compound	space group	case	theory	remark	volume [Å3/atom]	experimental value
monoclinic Hf$_{2}$PtGe	No. 11	-	PET-OMat-S (machine-learned potential)	-	19.1	-
tetragonal Sc$_{2}$Rh$_{4}$ZnAl	No. 123	-	MACE-MPA-0 (machine-learned potential)	-	15.2	-
Pb3Si4C5	P3m1	-	r2SCAN meta-GGA	-	16.9	-
trigonal Mg$_{3}$Cu$_{2}$Pb$_{2}$P$_{4}$	No. 164	-	PET-OMat-S (machine-learned potential)	-	20.1	-
orthorhombic Sr$_{2}$Cu$_{3}$O$_{5}$	No. 65	-1% isotropic strain within the (010) plane	DFT (PBEsol)	-	12.8	-
Ni2PtCu4Al3	P3m1	-	BEEF-vdW	-	14.6	-
monoclinic C$_{7}$H$_{8}$N$_{4}$Te	No. 4	-	r2SCAN+D3(BJ)	-	11.0	-
orthorhombic Mn$_{2}$PtAl$_{3}$	No. 47	↑↓↑↓ spin order	HISS	doubtful: it relaxed to a cell whose proportions differ from the given one's by over 8%	15.0	-
tetragonal CaRuFeP$_{2}$	No. 119	-	r2SCAN meta-GGA	-	15.3	-
RuRhCo4	C2/m	-	SevenNet-l3i5 (machine-learned potential)	-	12.8	-
CsIF6	R-3	-	DFT (PBEsol)	-	19.1	-
PtAu4Li4	I4/mmm	-	DFT (PBEsol)	-	15.0	-
hexagonal hafnium ditelluride	No. 194	-	HSE06+D3(BJ)	-	28.7	-
trigonal MgCdZn$_{4}$Te$_{6}$	No. 156	-	PET-OMAD-S (machine-learned potential)	-	29.9	-
hexagonal Ti$_{4}$GaC$_{3}$	No. 194	-2% isotropic strain within the (0001) plane	DFT (PBEsol)	-	11.3	-
MgPb3SnTe5	R3m	R3m order with 29% unlike pairs	r2SCAN meta-GGA	-	32.7	-
tetragonal V$_{3}$Mn$_{2}$Al	No. 123	-	r2SCAN meta-GGA	-	12.4	-
tetragonal Ag$_{5}$F$_{4}$I	No. 87	-	HSE06 hybrid DFT	-	18.0	-
monoclinic Ag$_{7}$Pb$_{3}$	No. 12	at p = 7.5 GPa	r2SCAN meta-GGA	-	19.1	-
trigonal Ba$_{3}$OS$_{2}$	No. 164	ordered P$\bar{3}$m1 structure with 17% unlike-atom pairs	DFT (PBEsol)	-	27.5	-
rhombohedral cadmium sulphide	No. 160	-	Stillinger-Weber (force field)	-	24.8	CdS (F-43m): volume 24.81 Å³/atom (diffraction)
monoclinic Pt$_{4}$MgGa$_{5}$	No. 8	-	HSE06 hybrid DFT	-	16.6	-
Rb2MgH4	I4/mmm	-	AM05	-	17.7	-
HoSeH	P-6m2	-	PET-OMat-S (machine-learned potential)	not the ground state	16.5	-
tetragonal NaFeS$_{2}$	No. 122	-	r2SCAN meta-GGA	-	22.7	NaFeS2 (I222): volume 22.84 Å³/atom (diffraction)
rhombohedral PtP$_{2}$O$_{2}$	No. 166	-	vdW-DF-cx	-	15.3	-
rhombohedral Al$_{2}$Co$_{3}$	No. 166	-	r2SCAN meta-GGA	-	11.7	-
8H-silicon carbide	No. 186	-	EDIP (force field)	-	10.4	volume 10.34 Å³/atom (8-layer polytype, diffraction)
monoclinic trizinc diantimonide	No. 12	-1.2% isotropic strain within the (010) plane	PET-MAD-S 1.6 (machine-learned potential)	-	24.8	-
rhombohedral ZnAsP	No. 160	-	DFT (PBEsol)	-	17.1	-
Cs2KSbF6	Fm-3m	-	PET-OMAD-S (machine-learned potential)	-	21.2	-
cubic Mo$_{15}$Co	No. 221	uniaxial [111] strain of -0.75%	SevenNet-0 (machine-learned potential)	-	15.6	-